Simulation summary

Q: What does HSE06 give for Ta2CrTe6 (C2/m)?
A: The net magnetization is 0.5 μB per atom.

Q: What does r2SCAN give for MnNi6 (No. 12)?
A: The net magnetization is 1.1 μB per atom.

Task: estimate the r2SCAN result for BaFe2N4O14 (No. 15).
Answer: net magnetization 0.3 μB per atom

Q: What does r2SCAN give for CaRhCoP2 (No. 119)?
A: The net magnetization is 0.2 μB per atom.

Q: What does r2SCAN give for FeRh2Pt3 (Cm) (on the lattice of FeCo2Pt3) (remark: doubtful)?
A: The net magnetization is 0.4 μB per atom.

Task: estimate the OFR2 result for NpTe (Fm-3m).
Answer: net magnetization 2.2 μB per atom

Q: What does PBEsol give for HfMnAu6 (No. 12) (ε_[010] = +3.6%, uniaxial)?
A: The net magnetization is 0.5 μB per atom.

Q: What does PBEsol give for TiV3Co8 (No. 115)?
A: The net magnetization is 0.3 μB per atom.

Q: What does r2SCAN give for NbW2Mo3Co7 (No. 160)?
A: The net magnetization is 0.8 μB per atom.

Task: estimate the HSE06 result for cubic Laves phase HfFe2.
Answer: net magnetization 1.3 μB per atom
Experimentally, HfFe2 (Fd-3m) has a saturation moment per atom of 1.12 μB (4.2 K, saturation magnetization).

Task: estimate the PBEsol result for Pt4Co4Si3Ge (No. 6).
Answer: net magnetization 0.2 μB per atom

Task: estimate the LDA result for La2FeAlO6 (No. 123).
Answer: net magnetization 0.4 μB per atom

Task: estimate the HSE06 result for MnPdP (Pmmn) (spins up-up-down-down).
Answer: net magnetization 0.0 μB per atom

Q: What does OFR2 give for CrPt5P (No. 123)?
A: The net magnetization is 0.5 μB per atom.

Task: estimate the MS-PBEl result for BaCeMn2O6 (No. 123).
Answer: net magnetization 0.8 μB per atom

Q: What does r2SCAN give for Mn4GaGe3 (R3)?
A: The net magnetization is 1.3 μB per atom.

Task: estimate the r2SCAN result for Fe3As2O8 (No. 2) (+1% (001) biaxial strain).
Answer: net magnetization 0.9 μB per atom

Task: estimate the HSE03 result for TiVO4 (No. 26) (+0.75% (001) biaxial strain).
Answer: net magnetization 0.2 μB per atom

Q: What does mTASK give for Mn2CuAu3 (Cmmm)?
A: The net magnetization is 0.0 μB per atom.

Task: estimate the PBEsol result for PtFe6Ni7 (No. 123) (at 4.5 GPa).
Answer: net magnetization 1.4 μB per atom

Q: What does revTPSS give for VSTe (I212121)?
A: The net magnetization is 0.3 μB per atom.

Q: What does HSE06 give for HfFeBC (No. 129) (remark: not the ground state)?
A: The net magnetization is 0.4 μB per atom.

Task: estimate the BLYP+SOC result for SbNiF6 (No. 148) (at 6 GPa).
Answer: net magnetization 0.2 μB per atom

Q: What does TM give for FeIn (No. 191) (FM configuration)?
A: The net magnetization is 1.0 μB per atom.

Task: estimate the PBEsol result for Mn3Si2Te6 (P-31c) (remark: not the ground state).
Answer: net magnetization 1.1 μB per atom

Q: What does HSE06 give for ScMn2 (No. 227) (at the lattice parameters of ScOs2)?
A: The net magnetization is 2.0 μB per atom.

Task: estimate the WC result for TiCo4Al3 (No. 139) (at 9 GPa).
Answer: net magnetization 0.1 μB per atom

Task: estimate the PBEsol result for Ir4Ni5Pt (No. 38).
Answer: net magnetization 0.0 μB per atom

Q: What does PBEsol give for TiMnFePt (No. 216) (+2.25% (001) biaxial strain)?
A: The net magnetization is 1.2 μB per atom.

Q: What does PBEsol give for cubic Mn3Ga (No. 225) (+3% biaxial (111) strain at constant perpendicular cell length)?
A: The net magnetization is 0.0 μB per atom.
As measured, Mn3Ga (cubic D0_3, Fm-3m) has a saturation moment per atom of 0.133 μB (film, 300 K, on V-buffered MgO, possible atomic disorder).

Task: estimate the PBEsol result for Lu2MnIr4As3 (No. 115) (at the lattice parameters of La2MnIr4As3).
Answer: net magnetization 0.2 μB per atom

Task: estimate the r2SCAN result for manganese tetraboride (No. 58) (ε_[001] = +0.75%, uniaxial).
Answer: net magnetization 0.1 μB per atom